Computed values

Cu3Au-type PdCu$_3$ by GGA-PBEsol => a-axis length 3.656 Å, calculated density 10.09 g/cc, mean nearest-neighbour (NN) spacing 2.585 Å [experiment: a = 3.722 Å (L1_2)]
Ba4InNbO8 (space group C2/m), +1% biaxial strain in the (100) plane by r²SCAN => a-axis length 13.98 Å, b 4.184 Å, c 8.444 Å, calculated density 6.245 g/cc, mean nearest-neighbour (NN) spacing 2.221 Å, shortest In nearest-neighbour distance 2.092 Å
Ga4PAsSb2 (space group Cm) by GGA-PBEsol => a-axis length 13.63 Å, b 4.127 Å, c 7.142 Å, calculated density 5.274 g/cc, mean nearest-neighbour (NN) spacing 2.461 Å, β (conventional cell) 100.1 degrees
ordered Hg$_{0.5}$Zn$_{0.5}$S$_{0.875}$Se$_{0.125}$ (space group No. 156), ε_[0001] = -4.5%, uniaxial by GGA-PBE => a-axis length 4.110 Å, c 25.65 Å, calculated density 6.053 g/cc, mean nearest-neighbour (NN) spacing 2.434 Å, shortest Zn nearest-neighbour distance 2.324 Å, first-shell Zn bond distance (max.) 2.482 Å
CuInW$_2$O$_8$ (space group No. 15) by GGA-PBEsol => a-axis length 9.545 Å, b 11.63 Å, c 4.979 Å, calculated density 8.100 g/cc, mean nearest-neighbour (NN) spacing 1.899 Å, β (conventional cell) 91.62 degrees [experiment: a = 9.658, b = 11.65, c = 4.986 Å (X-ray diffraction, on the paper's own axes)]
Ga2NAs (space group P3m1) by GGA-PBE => a-axis length 3.627 Å, c 6.097 Å, calculated density 5.460 g/cc, mean nearest-neighbour (NN) spacing 2.118 Å
W2GeSi3 (space group Imma), at 6 GPa by GGA-PBE => a-axis length 4.563 Å, b 9.138 Å, c 7.903 Å, calculated density 10.57 g/cc, mean nearest-neighbour (NN) spacing 2.597 Å, shortest W nearest-neighbour distance 2.581 Å
RuNiAl$_3$ (space group No. 107) by GGA-PBE => a-axis length 3.088 Å, c 14.04 Å, calculated density 5.969 g/cc, mean nearest-neighbour (NN) spacing 2.535 Å, shortest Ni nearest-neighbour distance 2.495 Å, first-shell Ni bond distance (max.) 3.088 Å
ordered In$_{0.5}$Ga$_{0.5}$S$_{0.125}$Se$_{0.875}$ (space group No. 156), under an applied pressure of 2 GPa by PBE+D3(BJ) => a-axis length 3.828 Å, c 31.38 Å, calculated density 5.517 g/cc, mean nearest-neighbour (NN) spacing 2.526 Å
monoclinic CsH$_2$PO$_4$ (space group No. 11), ε_[001] = -3%, uniaxial by r²SCAN => a-axis length 4.929 Å, b 6.365 Å, c 7.645 Å, calculated density 3.328 g/cc, mean nearest-neighbour (NN) spacing 1.461 Å, shortest P nearest-neighbour distance 1.502 Å [experiment: CsH2PO4 (P21/m): a = 7.912, b = 6.383, c = 4.882 Å (295 K, on the paper's own axes); unstrained CsH2PO4 (monoclinic, P21/m): density 3.2 g/cm³]
ordered Hf$_{0.5}$Zr$_{0.5}$VSi$_2$ (space group No. 25), under an applied pressure of 10 GPa by r²SCAN => a-axis length 3.507 Å, b 7.160 Å, c 4.685 Å, calculated density 6.832 g/cc, mean nearest-neighbour (NN) spacing 2.493 Å, shortest Si nearest-neighbour distance 2.425 Å
LiRuGa$_2$ (space group No. 225) by GGA-PBEsol => a-axis length 5.996 Å, calculated density 7.624 g/cc, mean nearest-neighbour (NN) spacing 2.596 Å [experiment: a = 6.077 Å (diffraction)]
ordered Zn$_3$Ga$_{0.5}$Al$_{1.5}$O$_6$ (space group No. 8), +2% (001) biaxial strain by r²SCAN => a-axis length 28.30 Å, b 3.192 Å, c 5.303 Å, calculated density 5.111 g/cc, mean nearest-neighbour (NN) spacing 1.928 Å, shortest Al nearest-neighbour distance 1.758 Å
Bi$_3$Te$_2$Se (space group No. 156), +1% (0001) biaxial strain by PBE+D3(BJ) => a-axis length 4.405 Å, c 23.08 Å, calculated density 8.232 g/cc, mean nearest-neighbour (NN) spacing 3.045 Å, shortest Se nearest-neighbour distance 2.920 Å, first-shell Se bond distance (max.) 2.937 Å
chalcopyrite MgSiN$_2$, ε_[001] = -1%, uniaxial by GGA-PBEsol => a-axis length 4.626 Å, c 7.911 Å, calculated density 3.154 g/cc, mean nearest-neighbour (NN) spacing 1.839 Å, shortest Mg nearest-neighbour distance 2.099 Å, first-shell Mg bond distance (max.) 2.099 Å [experiment: unstrained MgSiN2 (Pna21): density 3.12 g/cm³ (X-ray density, X-ray powder diffraction)]
CaHfNi$_4$Si$_4$ (space group No. 12), ε_[100] = +2%, uniaxial by GGA-PBEsol => a-axis length 10.44 Å, b 3.802 Å, c 7.636 Å, calculated density 6.689 g/cc, mean nearest-neighbour (NN) spacing 2.381 Å, shortest Ni nearest-neighbour distance 2.228 Å